First-principles data

r2SCAN+rVV10 gives CsSn3Se6 in P-31m a calculated band-gap energy of 0.0 eV.
r2SCAN gives Heusler GaMnIr₂ a cell volume per atom of 14 Å^3/atom.
r2SCAN gives interstitial copper in monoclinic MoVLiO₆ in Cm a binding energy of a single interstitial Cu atom of -0.42 eV, a volume occupied by a single inserted Cu atom of -0.8 Å^3 and a change in the cell's net magnetic moment due to a single copper interstitial of 1 μ_B.
r2SCAN gives triclinic IrZr₂₄O₄₇ in P1 a cell volume per atom of 12 Å^3/atom.
RPBE predicts that the (001) face of tetragonal TiSrN₂ in P4/nmm has a DFT (RPBE) adsorption energy for C* of 3.11 eV.
r2SCAN+rVV10 predicts that the (010) face of orthorhombic InAgBa₂Te₃ in Cmce has a surface formation energy of 0.3 J/m^2.
DD-r2SCANH with spin-orbit coupling gives pyrochlore Ta₂Cd₂O₇ a calculated band-gap energy of 4.2 eV. In experiments on it, the band gap is 3.35 eV.
LDA gives Sr5Mg24Si18 in Cmmm a net magnetization of 0.0 μ_B/atom.
HSE06, as a correction to r2SCAN+rVV10 gives the (101̄0) face of wurtzite GeC a HSE06-calculated ionization energy (IE) of 5.48 eV and a HSE06 electron affinity of the most stable surface of 2.22 eV.
r2SCAN gives cubic GaLi₃N₂ in Ia3̄ a cell volume per atom of 9 Å^3/atom. In experiments on it, the volume is 9.20 Å³/atom (diffraction).
r2SCAN+rVV10 predicts that a neutral Ag vacancy in AgScTe2 in P-3m1 has a net magnetic moment of the vacancy supercell relative to the pristine supercell of 0.00 μ_B.
r2SCAN+rVV10 predicts that LiBiAl6V8O32 in R3 has a bulk elastic modulus of 58 GPa.
r2SCAN predicts that the (10-13) surface of SrCaLaCu2ZnSi3 in P63mc has a surface formation energy of 1.2 J/m^2.
r2SCAN+D4 gives the (011̄1) face of trigonal CdP₂O₆N₂H₆ in P3̄ an E_vac − E_VBM of 6.9 eV.
r2SCAN+rVV10 predicts that tetragonal GaB₄As₅ in I4̄m2 has a bulk elastic modulus of 124 GPa.
r2SCAN predicts that the (132) face of orthorhombic Sc₃LaO₅ in Cmcm has a surface formation energy of 1.0 J/m^2.
r2SCAN+rVV10 predicts that monoclinic SnCdLi₂S₄ in C2 has a G-modulus of 13 GPa and an E of 33 GPa.
G0W0 from r2SCAN predicts that 3C-SiC in F4̄3m has a calculated minimum direct band gap (G0W0+SOC) of 6.02 eV and a calculated energy of the minimum direct gap above Eg in G₀W₀ with SO coupling of 3.45 eV.
r2SCAN predicts that rhombohedral In₂Ca₅Te₆ in R3̄m has a calculated band-gap energy of 0.5 eV.
PBEsol gives the (010) face of orthorhombic AuLa₂ in Pnma a surface formation energy of 0.9 J/m^2.
HSE06+D3 predicts that monoclinic Al₈Sc₂Mg₃Te₈S₁₀ in P2/m has a ΔHf of -1.1 eV per atom.
r2SCAN+rVV10 predicts that the (101̄0) face of trigonal Sc₆K₂Te₉ in P3̄m1 has a surface formation energy of 0.6 J/m^2.
PBEsol gives tetragonal AgZnSiO₅B in I4̄ a calculated band-gap energy of 2.5 eV.
r2SCAN+rVV10 predicts that orthorhombic Zn₃OF₄ in Cmcm has a ΔHf of -2.3 eV per atom.
r2SCANh gives tetragonal Cd₁₅PdGe₈Si₈P₃₂ in I4̄ a calculated band-gap energy of 1.0 eV.
r2SCAN predicts that the (001) face of orthorhombic TiHf₃O₆ in Cmm2 has a surface formation energy of 1.4 J/m^2.
r2SCAN+U predicts that monoclinic Bi₂O₅ in C2/c (non-spin-polarized) has a cell volume per atom of 13 Å^3/atom.
r2SCAN gives cubic Ti₃ZrN₄ in Pm3̄m a G-modulus of 184 GPa and an E of 453 GPa.
DD-RSH-CAM with spin-orbit coupling gives orthorhombic Cd₃Cs₂S₄ in Ibam a calculated band-gap energy of 3.8 eV.
r2SCAN gives Mo20FeSi42 in Immm a bulk elastic modulus of 215 GPa.
r2SCAN+rVV10 gives orthorhombic PrC₁₂Br₂ in Fmmm a G-modulus of 62 GPa and an E of 153 GPa.
r2SCAN predicts that Bi2Re2O9 in Pbcn has a net magnetization of 0.0 μ_B/atom.